Within a study of an altermagnet's splitting in HSE06 (with r2SCAN+U+rVV10's k-mesh correction), Cl2 Mn1 in P4_2/mnm is found to have a HSE06-calculated average altermagnetic (AM) splitting of opposite-spin bands of 0.126 eV.
Within DFT-PBE, Li3GdBr6 in C2/m is found to have a density of 3.93 g/cm^3, a formation energy with respect to competing phases of 28 meV atom⁻¹ and a crystal binding energy relative to isolated atoms of 3.36 eV/atom.
La1 Ni5 Si3 in Cmcm was studied in DFT-r2SCAN, where its magnetization M equals 0.0 μB/atom.
Al1 Ga2 Te3 in Cm was studied in r2SCAN+rVV10, where its V/N equals 31 A^3/atom.
Al2 B1 Rh1 in P6_3/mmc was studied in DFT-PBE, where its E_f equals -0.2 eV/atom.
Cu1 F6 In1 in P4_2nm was studied in DFT-HSE06, where its magnetization M equals 0.0 μB/atom.
Within DFT-r2SCAN, Bi2 F7 Rb1 in P-3m1 is found to have a calculated band gap of 5.4 eV.
Within r2SCAN+rVV10, K3TaS4 in I-43m is found to have a density of 3.14 g/cm^3, a formation energy with respect to competing phases of 33 meV atom⁻¹ and a crystal binding energy relative to isolated atoms of 4.37 eV/atom.
LiOH·4H2O in P1 was studied in DFT-r2SCAN, where its magnetization M equals 0.0 μB/atom.
Within r2SCAN+rVV10, Cd1 I4 Sr1 in C2/m is found to have a ΔE_vac across an isolated layer of 0.00 eV.
Within DFT-PBEsol, Cu1 Nb9 in R-3m is found to have a magnetization M of 0.0 μB/atom.
Within DFT-HSE06, Cr1 Na1 Se2 in R-3m is found to have a calculated band gap of 1.4 eV.
Within DFT-r2SCAN, Sc3Mn2Co4Sb5 in P-4 is found to have an E_f of -0.5 eV/atom.
S6 Ta3 V1 in P6_322 was studied in r2SCAN+rVV10, where its density equals 7.50 g/cm^3, its formation energy with respect to competing phases equals -47 meV atom⁻¹, its crystal binding energy relative to isolated atoms equals 6.22 eV/atom and its electronic DOS g(EF) equals 0.05 per eV per atom.
Within DFT-r2SCAN, KCeIO6 in P312 (no spin) is found to have a V/N of 18 A^3/atom.
Within r2SCAN+rVV10, Ag2 Hf1 Rb2 S4 in C222 is found to have a calculated band gap of 2.3 eV.
Nb(BO3)(TeO3) in P-1 was studied in DFT-HSE06, where its calculated band gap equals 4.5 eV.
NaBiTi2O6 in P4mm was studied in DFT-HSE06, where its calculated band gap equals 3.8 eV. As measured, Bi0.5Na0.5TiO3 (rhombohedral perovskite, R3c) has a band gap of 3.3 eV.
LuAu2In in Fm-3m was studied in DFT-PBE, where its E_f equals -0.7 eV/atom.
B2 YbAg was studied in DFT-r2SCAN, where its magnetization M equals 0.0 μB/atom.
(H3O)H2SO4(HSO4)·H2O in P1 (non-spin-polarized) was studied in DFT-r2SCAN, where its V/N equals 11 A^3/atom. As measured, H4SO5 (P21/c) has a volume of 9.63 Å³/atom (160 K, diffraction).
Ba2FeZrO6 in Fm-3m was studied in r2SCAN+U, where its V/N equals 14 A^3/atom.
Gd2Th4O11 in Cm was studied in DFT-r2SCAN, where its magnetization M equals 0.0 μB/atom.
Within DFT-HSE06, In5 Sb3 Sn1 Te1 in P1 is found to have a calculated band gap of 0.3 eV.
Cs1 O3 Ta1 in C2/m was studied in DFT-PBE, where its V/N equals 18 A^3/atom.
Cu2 Nd1 Sn2 in P4/nmm was studied in DFT-r2SCAN (remark: 4f moments left out), where its magnetization M equals 0.0 μB/atom.
Within DFT-PBE, Cl3 Cs1 Ni1 in Pm-3m is found to have a calculated minimum direct energy gap of 0.75 eV. Experimentally, Cl3 Cs1 Ni1 (P63/mmc) has an optical gap of 3.51 eV (powder, diffuse reflectance).
Within r2SCAN+rVV10, Au1 Cs1 O1 in Cmcm is found to have a density of 7.56 g/cm^3, a formation energy with respect to competing phases of 70 meV atom⁻¹ and a crystal binding energy relative to isolated atoms of 3.36 eV/atom. As measured, Au1 Cs1 O1 (tetragonal, KAgO type, I-4) has a density of 7.26 g/cm³ (directly measured density).
Within r2SCAN+U, Br1 F2 Fe1 in P4/nmm is found to have a magnetization M of 0.0 μB/atom.
LiSc3Mg3Si2 in P-62m was studied in DFT-PBE, where its density equals 2.57 g/cm^3, its crystal binding energy relative to isolated atoms equals 3.42 eV/atom and its electronic DOS g(EF) equals 0.60 per eV per atom.
Mo2 Na1 O4 in Pm was studied in DFT-PBEsol, where its V/N equals 12 A^3/atom.
Within DFT-HSE06, Cs2GaAlH4 in Pmma is found to have a calculated minimum direct energy gap of 1.30 eV.